First-principles data

CoFeO(PO4) [#15] / DFT (r2SCAN) / V/N 11 A^3/atom [experimental value: CoFeO(PO4) (Pnma): volume = 10.90 Å³/atom (diffraction)]
RuP2O7 [#4] / DFT (r2SCAN) / V/N 13 A^3/atom
BaMg2 [#227] / DFT (r2SCAN) / V/N 34 A^3/atom [experimental value: BaMg2 (P63/mmc): volume = 34.04 Å³/atom (293 K, diffraction)]
Cs2CdZnAs2 [#187] / HSEsol / V/N 32 A^3/atom